DFT results

Compound & Symmetry & Case & Method & Remark & Result & lab value \\
\hline
NiAl3 & Cmmm & - & PBE & - & N(E) within ~0.2 eV of E$_F$ 0.411 states/eV per atom; free-carrier plasma energy averaged over all directions 6.593 eV; (ρλ)_avg over directions 8.990 10⁻¹⁶ Ω m² & - \\
alpha-quartz silica & #152 & -2% isotropic strain within the (0001) plane & PET-OMat-S (machine-learned potential) & - & mean atomic volume 12.9 Å³/atom & unstrained SiO2 (P3221): volume = 12.55 Å³/atom (diffraction) \\
tetragonal HfZrO$_4$ & #119 & -1.5% isotropic strain within the (001) plane & PBEsol & - & energy relative to the unstrained structure 5.526 meV per atom; average in-plane stress (tensile positive) -4.072 GPa & - \\
monoclinic GaInO$_3$ & #12 & - & HSE06@PBE & - & theoretical direct band gap 3.032 eV & band gap = 3.3 eV (β-Ga2O3 type, approximate) \\
orthorhombic Ni$_8$CoFe$_3$ & #47 & -3.6% isotropic strain within the (001) plane & PBEsol & - & N(E) within ~0.4 eV of E$_F$ 0.852 states/eV per atom; near-E$_F$ spin polarization -54.00 %; maximum local spin moment 2.795 μB; energy relative to the unstrained structure 29.66 meV per atom; average in-plane stress (tensile positive) -13.28 GPa & - \\
trigonal MoWN$_2$ & #164 & uniaxially strained by -1.5% along [0001] & PBE & - & mean ε$_{trans}$ 0.424 % & - \\
Mn2FeCuSb2 & R3m & - & LDA & - & N(E) within ~0.2 eV of E$_F$ 0.459 states/eV per atom; near-E$_F$ spin polarization 98.63 %; maximum local spin moment 3.530 μB & - \\
K2NbBiO6 & Fm-3m & - & HSE06@PBE & - & theoretical E$_g$ 2.14 eV & - \\
cubic Si$_3$C$_5$ & #215 & -2.25% isotropic strain within the (001) plane & WC & without LO-TO splitting & ω$_{max}$(Γ) 929 cm^-1 & - \\
monoclinic ZnSnO$_2$ & #12 & - & PBEsol & - & N(E) within ~0.2 eV of E$_F$ 0.128 states/eV per atom & - \\
trigonal Ge$_2$Sn & #156 & -0.75% isotropic strain within the (0001) plane & PET-MAD-S 1.6 (machine-learned potential) & - & energy relative to the unstrained structure 0.992 meV per atom; average in-plane stress (tensile positive) -0.797 GPa & - \\
trigonal LiNaS$_2$ & #164 & - & TPSS & - & theoretical E$_g$ 1.39 eV & - \\
rhombohedral NbTaLi$_2$O$_6$ & #146 & at 8 GPa & r2SCAN & - & theoretical direct band gap 4.274 eV & - \\
CuCo2Ge2 & Pmma & +0.8% biaxial strain in the (100) plane & PBE & - & lattice constant a 4.984 angstrom; unit-cell parameter b 3.906 angstrom; cell length c 6.731 angstrom; density 8.278 g/cc; mean NN distance 2.425 angstrom; shortest bond length from Ge to its first coordination sphere 2.394 angstrom & - \\
InAl2GaSe6 & R3 & - & MACE-MPA-0 (machine-learned potential) & - & E$_{form}$ -0.58 eV/atom & - \\
HfGe3O8 & Cmmm & -3.6% biaxial strain in the (001) plane & PBEsol & - & theoretical E$_g$ 2.21 eV & - \\